Simulation summary

Sb2S3 (space group P21/c)
functional: r2SCAN+rVV10
volume: 26.1 Å³/atom
experiment: Sb2S3 (Pnma): volume 24.37 Å³/atom (diffraction)

BaS4O13 (space group C2/c)
functional: r2SCAN meta-GGA
volume: 14.6 Å³/atom

Rb2Be2Si2O7 (space group Pnn2)
functional: r2SCAN meta-GGA
volume: 14.7 Å³/atom

TaGdNaKO5 (space group P4/nmm)
functional: r2SCAN meta-GGA
volume: 14.7 Å³/atom

Zn17Sr2 (space group R-3m)
functional: r2SCAN meta-GGA
volume: 16.5 Å³/atom

HgMgS2 (space group R3m)
functional: r2SCAN meta-GGA
volume: 24.3 Å³/atom

LaTi3O7 (space group P21/m)
functional: r2SCAN+U
volume: 12.0 Å³/atom

PaRb2F7 (space group C2/c)
functional: r2SCAN meta-GGA
volume: 16.6 Å³/atom
experiment: volume 16.35 Å³/atom (100 K, diffraction)

TaGaCaO5 (space group C2/c)
functional: r2SCAN meta-GGA
volume: 13.0 Å³/atom

Ru2SmCP (space group Cmcm)
functional: r2SCAN meta-GGA
volume: 14.9 Å³/atom

CaCrP2O8 (space group C2/m)
functional: r2SCAN+U
volume: 11.7 Å³/atom

ThBa2S6 (space group P42/nmc)
functional: r2SCAN+rVV10
volume: 26.9 Å³/atom
experiment: volume 26.68 Å³/atom (100 K, diffraction)

V3S5 (space group P-1)
functional: r2SCAN meta-GGA
volume: 17.7 Å³/atom

VCdCuO4 (space group Cmcm)
functional: r2SCAN meta-GGA
volume: 12.5 Å³/atom
experiment: volume 12.72 Å³/atom (diffraction)

K3V3O8 (space group P-3m1)
functional: r2SCAN+U
volume: 14.5 Å³/atom

HoAsS (space group Pnma)
functional: r2SCAN meta-GGA
volume: 20.4 Å³/atom

Sn5Cu6 (space group C2/c)
functional: r2SCAN meta-GGA
volume: 17.7 Å³/atom
experiment: volume 17.78 Å³/atom (diffraction)

WZnN2 (space group P63mc)
functional: r2SCAN meta-GGA
volume: 10.6 Å³/atom

Al4RhLaSi2 (space group P4/mmm)
functional: r2SCAN meta-GGA
volume: 18.1 Å³/atom

Nb9O21(PO4) (space group I-4)
functional: r2SCAN meta-GGA
volume: 13.4 Å³/atom
experiment: volume 13.31 Å³/atom (diffraction)

RhTbSr3O6 (space group R-3c)
functional: r2SCAN meta-GGA
volume: 14.3 Å³/atom

BaAsF (space group Cmcm)
functional: r2SCAN+rVV10
volume: 23.6 Å³/atom

chalcopyrite SnBeAs2
functional: r2SCAN meta-GGA
volume: 22.2 Å³/atom

monoclinic ThC2
functional: r2SCAN meta-GGA
volume: 15.7 Å³/atom
experiment: volume 14.69 Å³/atom (diffraction)